DFT results

Ti5O8 (space group P1) was studied in DFT-HSE06, where its V/N equals 10.8 A^3/atom.
CdOI2 (space group C2/c) was studied in r2SCAN+rVV10, where its V/N equals 30.2 A^3/atom.
BeGa2SiN4 (space group C222_1) was studied in DFT-r2SCAN, where its V/N equals 10.1 A^3/atom.
Rb3SeS2 (space group P321) was studied in r2SCAN+rVV10, where its V/N equals 35.3 A^3/atom.
Within r2SCAN+U, NaLi2Ni(CO3)(PO4) (space group P2_1) is found to have a V/N of 10.4 A^3/atom.
SrYGaTe4 (space group Pnma) was studied in DFT-r2SCAN, where its V/N equals 36.9 A^3/atom.
Th3IrO4H5 (space group P4/mmm) (no spin) was studied in r2SCAN+rVV10, where its V/N equals 11.2 A^3/atom.
MgAlGeN3 (space group P2_1) was studied in DFT-r2SCAN, where its V/N equals 11.2 A^3/atom.
Within r2SCAN+rVV10, Mg4SnO5 (space group I4/mmm) is found to have a V/N of 11.0 A^3/atom.
Within r2SCAN+rVV10, TaO2 (space group Immm) is found to have a V/N of 13.0 A^3/atom. Experimentally, TaO2 (I41/a) has a volume of 11.31 Å³/atom (diffraction).
Within r2SCAN+rVV10, SbOF (space group P2_1/m) is found to have a V/N of 16.9 A^3/atom. When SbOF (Pnma) is measured, the volume is 16.62 Å³/atom (diffraction).
Within DFT-r2SCAN, ErFe3N4 (space group Amm2) is found to have a V/N of 11.9 A^3/atom.
Within DFT-r2SCAN, 2H-BaMnO3 (space group P6_3/mmc) is found to have a V/N of 13.6 A^3/atom. Experimentally, it has a volume of 13.54 Å³/atom (diffraction).
Within DFT-r2SCAN, CrN (space group F-43m) is found to have a V/N of 10.6 A^3/atom. Experimentally, CrN (Fm-3m) has a volume of 8.92 Å³/atom (diffraction).
NiFe2O4 (space group Ima2) was studied in r2SCAN+U, where its V/N equals 10.5 A^3/atom.
HfIrSiTe6 (space group R-3m) was studied in r2SCAN+rVV10, where its V/N equals 27.9 A^3/atom.
Within DFT-r2SCAN, HfPdGe (space group P6_3mc) is found to have a V/N of 17.4 A^3/atom.
CuInO (space group P1) was studied in DFT-r2SCAN, where its V/N equals 13.6 A^3/atom.
MgAl2O4 (space group R-3m) was studied in DFT-r2SCAN, where its V/N equals 10.4 A^3/atom. Experimentally, MgAl2O4 (Fd-3m) has a volume of 9.45 Å³/atom (diffraction).
Within DFT-r2SCAN, (NO2)2Zr4(NO3)(PO4)2(OH)F10 (space group P1) is found to have a V/N of 18.5 A^3/atom.
GeIrO4 (space group I4_1md) was studied in DFT-r2SCAN, where its V/N equals 10.0 A^3/atom.
Fe2SBr2 (space group Cmc2_1) was studied in r2SCAN+rVV10, where its V/N equals 20.9 A^3/atom.
Be2GeON2 (space group Cmc2_1) was studied in DFT-r2SCAN, where its V/N equals 8.5 A^3/atom.
Within r2SCAN+rVV10, Hf3S5 (space group C2/c) is found to have a V/N of 20.9 A^3/atom.
Within DFT-r2SCAN, Ca4MgIr3O14 (space group R-3m) is found to have a V/N of 12.2 A^3/atom.
ScGa2O2 (space group P21/c) was studied in DFT-r2SCAN, where its V/N equals 15.1 A^3/atom.
Hf2TaC2N (space group P6_3mc) was studied in DFT-r2SCAN, where its V/N equals 11.7 A^3/atom.
VSn (space group P6/mmm) was studied in DFT-r2SCAN, where its V/N equals 20.5 A^3/atom.
CuRuO5 (space group I4/mmm) was studied in r2SCAN+rVV10, where its V/N equals 14.1 A^3/atom.
GaGe2Sb (space group I-42d) was studied in r2SCAN+rVV10, where its V/N equals 25.7 A^3/atom.
CuScO3 (space group R3c) was studied in r2SCAN+U, where its V/N equals 10.4 A^3/atom.
W3Ge (space group C2/m) (non-spin-polarized) was studied in DFT-r2SCAN, where its V/N equals 15.7 A^3/atom.